Computed values

orthorhombic GeS (Pnma, #62) was studied in rev-vdW-DF2, where its calculated lowest direct band-gap energy E_dir equals 1.145 eV. When it is measured, the smallest direct gap is 1.6 eV (single crystal, room-temperature absorption). Sr3O2Se (P-3m1) (on the lattice of Sr3O2S) was studied in AM05, where its calculated band gap Eg equals 1.50 eV. A 2D sheet of GeBiSbS4 was studied in rev-vdW-DF2 (remark: doubtful), where its ionization potential equals 6.26 eV. Within DFT-PBE, Cu2GaAlSe4 (I-4) (-1.5% uniaxial strain along [001], other dimensions held) is found to have a directional harmonic mean hole mass ⟨1/mh*⟩⁻¹ of 0.202 m0. LaMnO3 (Pnma) (-0.8% biaxial strain in the (001) plane) was studied in DFT-r2SCAN, where its lattice parameter a equals 5.494 Å, its unit cell dimension b equals 7.776 Å, its unit-cell edge length c equals 5.580 Å, its calculated density equals 6.739 g/cm3, its average nearest-neighbor distance equals 2.074 Å and its distance from lanthanum to the closest atom in its first coordination shell equals 2.417 Å. As measured, LaMnO3 (Pnma) has a = 5.747, b = 7.693, c = 5.537 Å (298 K, diffraction, on the paper's own axes). As measured, unstrained LaMnO3 (pseudocubic distorted perovskite, Pnma) has a density of 6.89 g/cm³ (calculated from crystal structure). Within GFN1-xTB (tight binding), Ru (at 2.5 GPa) is found to have an average volume per atom of 13.9 Å³ per atom. Experimentally, Ru (P63/mmc) at ambient pressure has a volume of 13.57 Å³/atom (diffraction). Within PET-OMat-S (machine-learned potential), Sn4CSi3 (Pmm2, #25) (remark: without LO-TO splitting) is found to have a top zone-centre optical mode of 441 cm-1. Mo3WS4Se4 (P3m1, #156) (+1% biaxial strain in the (0001) plane) was studied in WC, where its calculated lowest direct band-gap energy E_dir equals 0.803 eV. Ga3As2Sb (Cm, #8) was studied in DFT-r2SCAN, where its E_form equals -0.35 eV atom⁻¹. A 2D sheet of SnZrS2Se2 (-1.2% biaxial strain in its plane) was studied in WC, where its density of states within about 0.2 eV of the Fermi energy equals 0.157 states/eV per atom. TaSi3C2Ge2 (P3m1) was studied in PET-MAD-S 1.6 (machine-learned potential), where its E_form equals 0.21 eV atom⁻¹. Within MACE-MPA-0 (machine-learned potential), RuCo2Si (Fm-3m, #225) (remark: without LO-TO splitting) is found to have a top zone-centre optical mode of 220 cm-1. Within HSE06@PBE, CO2 (C2, #5) is found to have a calculated band gap Eg of 10.05 eV. Within PET-MAD-S 1.6 (machine-learned potential), hcp Hf (P63/mmc) is found to have an average volume per atom of 22.5 Å³ per atom. Measurements on it find a volume of 22.35 Å³/atom (diffraction). Within PBE+D3(BJ), CuLuH2F2 (R3m, #160) is found to have a directional harmonic mean hole mass ⟨1/mh*⟩⁻¹ of 0.878 m0. Within DFT-r2SCAN, HfSi5N8 (R-3m, #166) is found to have a directional harmonic mean hole mass ⟨1/mh*⟩⁻¹ of 0.632 m0. Within PBE+U, AlFeO3 (R-3, #148) is found to have a magnetization M of 0.00 μ_B/atom. When AlFeO3 (orthorhombic, Pna21) is measured, the saturation moment per atom is 0.08 μB (powder, approximate, spontaneous magnetization per Fe). Within SevenNet-0 (machine-learned potential), MnGe3SSe3 (R3m, #160) (remark: doubtful: it relaxed to a cell whose proportions differ from the given one's by over 8%) is found to have an average volume per atom of 22.6 Å³ per atom. Al3AsSb2 (Imm2, #44) was studied in DFT-PBE (remark: doubtful), where its static dielectric constant equals 13.2. Within PET-OMat-S (machine-learned potential), AlGaInAs3 (Pmm2, #25) (remark: without LO-TO splitting) is found to have a top zone-centre optical mode of 361 cm-1. Ti2SiGe (Pmmm) (-1% uniaxial strain along [001]) was studied in DFT (LDA), where its average volume per atom equals 14.4 Å³ per atom. Within DFT-PBEsol, Ti4Si3Ge (P2/m) (-1.6% uniaxial strain along [001]) is found to have a maximum first-shell Ge–neighbour separation r_max of 2.960 Å and an average strain perpendicular to the loading direction of 0.625 %. Within DFT-r2SCAN, Al3Y2BN6 (Cm, #8) (at 1.5 GPa) is found to have an average electron effective mass of 0.49 m0. monoclinic MnCuO2 (+3.6% shear strain between [001] and [010]) was studied in DFT-PBE (remark: not the ground state), where its density of states within about 0.2 eV of the Fermi energy equals 0.076 states/eV per atom, its near-EF spin polarization equals 99.49 %, its max. atomic spin moment ms equals 3.724 Bohr magnetons, its energy relative to the unstrained structure equals 1.025 meV per atom and its shear stress σs equals 0.765 GPa. Measurements on MnCuO2 (C2/m) find an ordered moment of 3.03 μB (for Mn, roughly, at 4 K, by neutron diffraction, on a powder).